EuAl2Si2 (P-3m1): theory against experiment

### Lattice constant c
| source | value | notes |
|---|---|---|
| PBE | 7.002 Å | calculated |
| PBEsol | 6.856 Å | calculated |
| experiment | 7.252 Å | 295 K, powder X-ray diffraction |
| experiment | 7.249 Å | single crystal, 298 K, single-crystal X-ray diffraction |
| experiment | 7.259 Å | 293 K, diffraction |

### Net moment
| source | value | notes |
|---|---|---|
| r²SCAN | 1.381 μB/atom | calculated |
| WC | 1.369 μB/atom | calculated |
| r2SCAN+rVV10 | 1.379 μB/atom | calculated |
| PBEsol | 1.371 μB/atom | calculated |
| PBE | 1.374 μB/atom | calculated |
| LDA | 1.37 μB/atom | calculated |
| experiment | 1.4 μB | saturation moment per atom, single crystal, in a saturating field, 2 K, SQUID magnetisation |